First-principles data

VPtSi (Pnma, #62); r2SCAN; D_calc 10.53 g/cc; energy above the lowest-energy combination of other phases -97 meV atom⁻¹; cohesive energy (E_coh) 5.79 eV per atom
Th2TeSe5 (Pm, #6); HSE06; computed smallest direct gap 1.54 eV
platinum(II) iodide (PtI2) (P-1, #2); HSE06; computed bandgap 1.6 eV
ScNiRh2B (Pmma, #51); r2SCAN; computed bandgap 0.0 eV
Cs3MgBr5 (I4/mcm, #140), gap: HSE06, wavelength: 589, thickness: 500; r2SCAN+rVV10 with independent particles and HSE06's gap, at long wavelengths; zero-frequency IPA refractive index n(0) 1.69; IPA birefringence Δn(0) in the static limit 0.002
tetragonal perovskite cesium strontium chloride; r2SCAN+rVV10; D_calc 3.14 g/cc; energy above the lowest-energy combination of other phases 21 meV atom⁻¹; cohesive energy (E_coh) 4.02 eV per atom
Sr7NbSi2N9 (P21/m, #11); G0W0 with the Wannier-Mott model (from r2SCAN); lowest direct exciton energy (G0W0+BSE) 2.86 eV
Ca4As2O (I4/mmm, #139); r2SCAN+rVV10; mean atomic volume 24 A^3/atom
Tb2Ni2Al (Immm, #71); r2SCAN (remark: 4f levels left out); computed bandgap 0.0 eV
orthorhombic Sr-122; PBE; computed bandgap 0.0 eV
Na2LiVO4 (Pc); r2SCAN; D_calc 2.67 g/cc; energy above the lowest-energy combination of other phases 0 meV atom⁻¹; cohesive energy (E_coh) 4.89 eV per atom
Ca2AsBr (R-3m, #166); PBE; magnetic moment per atom 0.0 μB/atom
LiMn3O6 (Pnnm); r2SCAN+U; max. atomic moment 3.10 μB; net magnetization 1.19 T; magnitude of the spin polarisation P at the Fermi energy 100 %; energy by which FM order is favored over the best competing order 15 meV per magnetic atom
Ge2H7Cl3 (P1); r2SCAN+D4; D_calc 1.95 g/cc
VNi2Rh (I4/mmm, #139); r2SCAN; max. atomic moment 0.30 μB; net magnetization 0.09 T; magnitude of the spin polarisation P at the Fermi energy 53 %
Sm2Mg3Cd (P4/mmm); r2SCAN (remark: 4f moments left out); magnetic moment per atom 0.1 μB/atom
NiRe2O8 (C2/m); r2SCAN+rVV10; net magnetization 0.15 T; energy by which FM order is favored over the best competing order 3 meV per magnetic atom
KCuS (P4/nmm, #129); r2SCAN; mean atomic volume 20 A^3/atom
SnP2S6 (R3, #146); r2SCAN+rVV10; computed bandgap 1.6 eV; vs experimental value: band gap 2.3 eV (layered rhombohedral R3, single crystal, UV-Vis-NIR transmission)
calcium digermanide (CaGe2) (P4/nmm, #129); the learned potential PET-MAD, at its own relaxed structure and not DFT's; equilibrium volume predicted by a machine-learned interatomic potential 23.65 A^3/atom; MLIP formation energy of the MLIP-relaxed structure -0.287 eV per atom; MLIP E_hull (MLIP-relaxed structure) 270 meV atom⁻¹
RbTlO (C2/m); HSE06; computed smallest direct gap 2.60 eV
Pd2PbSn3 (P-4m2); r2SCAN; mean atomic volume 23 A^3/atom
HfZrO2 (P-6, #174); r2SCAN; K_0 218 GPa
Lu2ZrS4 (Cmmm, #65); r2SCAN; E_f -2.1 eV per atom
Ni3GaAl2 (P4/mmm, #123); r2SCAN; E_f -0.6 eV per atom
lithium carbonate (Li2CO3) (Cc, #9); r2SCAN0; computed smallest direct gap 8.87 eV; D_calc 2.25 g/cc; energy above the lowest-energy combination of other phases 11 meV atom⁻¹; vs experimental value: Li2CO3 (C2/c): optical gap 7.5 eV (roughly, between 7.1 and 7.6 eV by the onset's assumed shape, at 295 K, by reflection electron energy loss spectroscopy); Li2CO3 (monoclinic, C2/c): density 2.11 g/cm³ (298 K)
TiVF6 (Fm-3m); PBE0; magnetic moment per atom 0.0 μB/atom
indium oxybromide (InOBr) (Pmmn, #59); r2SCAN+rVV10; mean atomic volume 21 A^3/atom
LiCaBi (Pnma, #62); HSE06; computed bandgap 1.0 eV
TlCu3Se2 (C2/m, #12); r2SCAN; computed bandgap 0.3 eV
rubidium iodate (RbIO3) (R3m, #160); PBE; mean atomic volume 20 A^3/atom; vs experimental value: RbIO3 (Pm-3m): volume 18.47 Å³/atom (diffraction)
ZrMn6Sn6 (P6/mmm, #191); r2SCAN+rVV10; mean atomic volume 18 A^3/atom